According to r2SCAN, the (010) face of GeSiW (Cmmm) (16.2 Å thick film) has a work function Φ of 4.39 eV. According to rev-vdW-DF2, a two-dimensional crystal of FeMnP2S6 (C2) (2 ML) has a work function Φ of 5.33 eV. According to LDA, the (111) face of fluorite-type cobalt disilicide (12.4 Å thick film) has a work function Φ of 5.19 eV. As measured, CoSi2 (Fm-3m) has a work function of 4.77 eV (photoemission in ultrahigh vacuum). According to PBE, the (100) face of Cu2LaSi2 (I4/mmm) (4.1 Å thick film) has a work function Φ of 3.53 eV. According to r2SCAN, the (001) surface of Ni3In2Sb2 (C2/m) (5.0 Å film) has a work function Φ of 4.31 eV. According to PBE, the (010) face of Ge2NiPd (Pmn21) (5.6 Å thick film) has a work function Φ of 4.22 eV. According to PBEsol, the (0001) face of ReW3 (R-3m) (3.6 Å thick film) has a work function Φ of 4.49 eV. According to LDA, the (110) surface of IrInBi (F-43m) (4.6 Å film) has a work function Φ of 4.56 eV. At the LDA level, the (110) face of CsCl-type TaW (6.9 Å thick film) shows a work function Φ of 5.01 eV. At the PBE level, a sheet of MoW3Te8 shows a work function Φ of 4.48 eV. At the PBE+D3(BJ) level, the (110) face of Ba3Sr (Fm-3m) (3.4 Å thick film) shows a work function Φ of 2.37 eV. According to PBE, the (101) face of NiRu (P4/mmm) (4.2 Å thick film) has a work function Φ of 5.15 eV. At the LDA level, the (100) face of BiGaNi2 (Pmn21) (6.1 Å thick film) shows a work function Φ of 4.68 eV. At the PBE level, the (100) face of C2NbTa (C2/m) (9.0 Å thick film) shows a work function Φ of 3.50 eV. At the PBEsol level, the (010) face of 1T'-tantalum(IV) telluride (3.6 Å thick film) (remark: doubtful) shows a work function Φ of 4.71 eV. According to PBEsol, the (11-20) surface of MoRu (P-6m2) (8.2 Å film) has a work function Φ of 4.25 eV.